Simulation summary

[SevenNet-0 (machine-learned potential)] orthorhombic Fe2 Pd1 Pt1 (Cmmm, No. 65): enthalpy of formation = -0.17 eV per atom
[PBE] triclinic O12 Si3 Sn2 Zr1 (P1, No. 1) (remark: doubtful: it includes the strain energy of another functional's geometry): enthalpy of formation = -2.32 eV per atom
[LDA] rhombohedral C2 Nb1 Sb1 (R3m, No. 160): calculated band gap Eg = 0.35 eV
[LAK] monoclinic Al1 In1 N4 Sc2 (C2/m, No. 12), uniaxial strain ∥ [100]: +2.4%: calculated band gap Eg = 2.28 eV
[PBE] trigonal N2 Nb1 Ta1 (P-3m1, No. 164), -2.4% equibiaxial strain in (0001): strain along the (0001) plane normal = 1.258 %
[PBEsol] rhombohedral Mo1 N2 Zr1 (R-3m, No. 166), -0.75% equibiaxial strain in (0001): calculated band gap Eg = 0.00 eV
[r²SCAN+rVV10] monoclinic Pt1 Te4 V1 (P2/m, No. 10): total magnetic moment per atom = 0.30 Bohr magnetons per atom
[PBE+D3(BJ)] monoclinic Mg1 O2 Sn1 (Pm, No. 6): lattice parameter a = 4.934 Å, b-axis lattice constant = 3.500 Å, c-axis lattice parameter = 11.01 Å, theoretical density = 4.587 g/cm³, average nearest-neighbor distance ⟨dNN⟩ = 2.042 Å, lattice parameter β (conventional cell) = 90.72 degrees
[PET-OMat-S (machine-learned potential)] hexagonal Cu11 Ni1 (P-6m2, No. 187): atomic volume = 11.7 Å³ per atom
[PBE] monoclinic Ga1 O3 Sc1 (C2/m, No. 12): average distance from the Sc site to its 6 nearest neighbors = 2.149 Å
[CHGNet 0.3.0 (machine-learned potential)] orthorhombic Ca1 O6 Pb1 Ti2 (Pmm2, No. 25), uniaxial strain ∥ [010]: -0.75% (remark: doubtful: it relaxed to a cell whose proportions differ from the given one's by over 8%): E_strained − E_unstrained = 0.214 meV atom⁻¹, σ_uniaxial (tensile > 0) = -0.580 GPa
[rev-vdW-DF2] rhombohedral Ge1 Si8 Sn1 (R3m, No. 160): enthalpy of formation = 0.09 eV per atom
[LDA] SnWSeTe3 (P3m1), at 1 GPa: atomic volume = 25.5 Å³ per atom
[PBEsol] K3BaSe2Cl (P4/mmm): calculated band gap Eg = 1.06 eV
[PW91] tetragonal NbRu: atomic volume = 16.1 Å³ per atom; vs experiment: volume = 15.21 Å³/atom (diffraction)
[HSE06] hexagonal Mo2 Re1 S8 V1 (P-6m2, No. 187): total magnetic moment per atom = 0.16 Bohr magnetons per atom